{"compound": "CeIrIn", "space_group": "P-62m", "method": "GGA-PBE", "volume [Å^3/atom]": 22.2}
{"compound": "K2H2S3O11", "space_group": "C2", "method": "r²SCAN+rVV10", "density [g/cm3]": 2.26, "E_hull (compound itself excluded from the hull) [meV atom⁻¹]": 35, "cohesive energy Ec [eV atom⁻¹]": 4.20}
{"compound": "Zr2CO2", "space_group": "R-3m", "method": "r²SCAN+rVV10", "density [g/cm3]": 5.53, "E_hull (compound itself excluded from the hull) [meV atom⁻¹]": 232, "cohesive energy Ec [eV atom⁻¹]": 7.54}
{"compound": "Li2FeSiO4", "space_group": "P2_1", "method": "r²SCAN+U", "volume [Å^3/atom]": 10.4, "experimental value": "Li2FeSiO4 (Pmn21): volume 10.44 Å³/atom (diffraction)"}
{"compound": "KCuF4", "space_group": "Cmcm", "method": "HSE", "μ_0M_s [T]": 0.00}
{"compound": "ScIrSi", "space_group": "Pnma", "method": "GGA-PBE", "volume [Å^3/atom]": 16.1}
{"compound": "LuCo2Be2", "space_group": "I4/mmm", "method": "GGA-PBE", "net magnetization [μB per atom]": 0.00}
{"compound": "RbCoCrF6", "space_group": "F-43m", "method": "r²SCAN", "volume [Å^3/atom]": 14.0}
{"compound": "hexagonal Hg2NBr", "method": "r²SCAN+D4", "net magnetization [μB per atom]": 0.00}
{"compound": "Zn2GaPN4", "space_group": "I-4", "method": "r²SCANh", "theoretical direct band gap [eV]": 4.25, "density [g/cm3]": 5.66}
{"compound": "BaMgAsF", "space_group": "P4/nmm", "system": "start: HSE06", "method": "G0W0@HSE06", "minimum direct energy gap Eg from HSE06-based G₀W₀ [eV]": 3.02, "G0W0 offset of the lowest direct gap above the band gap (HSE06 starting point) [eV]": 0.00}
{"compound": "Cs2AgF4", "space_group": "Cmce", "method": "r²SCAN", "remark": "the magnetic order is undecided", "net magnetization [μB per atom]": 0.14, "experimental value": "saturation moment per atom 0.1286 μB (saturation magnetization)"}
{"compound": "MgWN2", "space_group": "P63/mmc", "method": "r²SCAN", "G-modulus [GPa]": 214.2, "Young's modulus E [GPa]": 512}
{"compound": "LiBO2", "space_group": "I-42d", "system": "start: r²SCAN", "method": "GW (G0W0@r²SCAN)", "theoretical band gap Eg [eV]": 10.84, "experimental value": "LiBO2 (P21/c): optical gap 7.56 eV (vacuum-UV transmission cutoff)"}
{"compound": "Li4Fe3MoO8", "space_group": "C222", "method": "r²SCAN+U", "net magnetization [μB per atom]": 0.00}
{"compound": "KFe3O6·2H2O", "space_group": "P1", "method": "r²SCAN", "largest atomic magnetic moment [μ_B]": 3.82, "μ_0M_s [T]": 0.22, "energy advantage of parallel spin alignment over the best alternative arrangement [meV per magnetic atom]": -119}